Formula  Symmetry  Functional  Average volume per atom [Å³/atom]  experimental value
B1 RbCl  -  PBE  38  volume = 35.63 Å³/atom (diffraction)
MgMn2F6  C2/m, no. 12  r2SCAN  12  -
LiAlS2  Pmc21  r2SCAN  20  -
Ge7Te2I10  P-3m1, no. 164  r²SCAN+rVV10  34  -
Ba2RuO3I  P4/nmm, no. 129  r²SCAN+rVV10  20  -
Ca2LuN2  P63/mmc, no. 194  r2SCAN  19  -
ScBH  R-3m, no. 166  PBE  9  -
Gd2Rh3Si5  Ibam, no. 72  r2SCAN  16  -
Lu2MgSe4  Imma, no. 74  r²SCAN+rVV10  25  -
β-Zn2V2O7  -  PBE  13  volume = 12.71 Å³/atom (diffraction)
CsAuAs  Cmce  r2SCAN  33  -
Cu2Mg(PO4)2  P1, no. 1  r2SCAN  11  -
Sc2IrCu  Fm-3m, no. 225  PBE  17  -
K2MgCdAs2  Ibam, no. 72  HSEsol  26  -
MoKrCl3  P63/mmc, no. 194  r2SCAN  32  -
BaCdTl  P63/mmc, no. 194  r2SCAN  34  -
YInSe2  Amm2, no. 38  HSEsol  23  -
VCl3  P-1, no. 2  r²SCAN+U  25  VCl3 (R-3): volume = 22.62 Å³/atom (diffraction)
CoGeSe3  P42/mcm, no. 132  r2SCAN  25  -
Co5H  P-3m1  r2SCAN  9  -
CoSeO3·H2O  P-1  r²SCAN+U  13  -
Ba2CoMnO6  P2/c  r²SCAN+U  14  -
CsAlTeS  Immm, no. 71  r²SCAN+rVV10  35  -
CaYbAs  I4/mmm  r²SCAN+rVV10  26  -
MnCrI5  P-1, no. 2  r²SCAN+U+rVV10  34  -
Ba2Fe5O8(BO3)  P3, no. 143  HSE06  13  -
BaInAlSe4  Ama2, no. 40  r²SCAN+rVV10  30  -
CuMnO3  Cmc21, no. 36  r2SCAN  9  -
TlThF5  C2/m  r2SCAN  17  -
Mo4H3  P3m1  r2SCAN  10  -
NiMn2Se3  P63/mcm, no. 193  r²SCAN+rVV10  18  -
Hg2AsF6  P21/c, no. 14  r2SCAN  17  -